With DFT-PBEsol, we obtain for YSc2GaN4 (Cm) (at 4 GPa) a cell volume per atom of 11.4 A^3/atom.
Calculations on hcp Ru (P6_3/mmc) (under biaxial strain of -1.5% in the (10-10) plane) with GFN1-xTB (tight binding) yield a cell volume per atom of 13.7 A^3/atom. When unstrained Ru (P63/mmc) is measured, the volume is 13.55 Å³/atom (diffraction).
Calculations on YSc3InN5 (R3m) with DFT-r2SCAN yield a low-frequency dielectric constant of 48.2.
With DFT-PBE, we obtain for RhHgPb4 (I422) (+1.5% axial strain in the [100] direction) a cell volume per atom of 26.2 A^3/atom.
Calculations on TaCo3 (R-3m) (+4.5% axial strain in the [0001] direction) with DFT-PBEsol yield a DOS within ~0.4 eV of EF of 1.211 states/eV per atom, a strain energy of 31.24 meV/atom and an axial stress under uniaxial loading (tensile positive) of 18.89 GPa.
With DFT-PBEsol, we obtain for a sheet of PtTaVS6 a DOS within ~0.2 eV of EF of 0.535 states/eV per atom, a spin polarization near EF of 97.76 % and a maximum spin magnetic moment on a single atom of 1.473 Bohr magnetons.
Calculations on ScMoGa2 (Pmm2) (-1% biaxial strain in the (001) plane) with DFT-PBEsol yield a calculated band gap of 0.00 eV.
Calculations on Mn2AlC2 (Cmmm) with DFT-PBE yield a ΔHf of 0.41 eV atom⁻¹.
Calculations on Cd2AsI (P3m1) with PBE+D3(BJ) yield a cell volume per atom of 33.2 A^3/atom.
Calculations on Ge9Si (R3m) with Tersoff (force field) (remark: without LO-TO splitting) yield a maximum zone-center phonon frequency (no LO-TO splitting) of 424 cm-1.
Calculations on a free-standing 2D crystal of HfSeTe (+3.6% equibiaxial in-plane strain) with DFT-HSE06 yield a calculated direct band gap of 0.818 eV.
With DFT-PBE, we obtain for HfCoGe2Si2 (R3m) (-2% biaxial strain in the (11-20) plane) a DOS within ~0.2 eV of EF of 0.277 states/eV per atom, a strain energy of 9.997 meV/atom and an average in-plane normal stress (+ tensile, − compressive) of -4.897 GPa.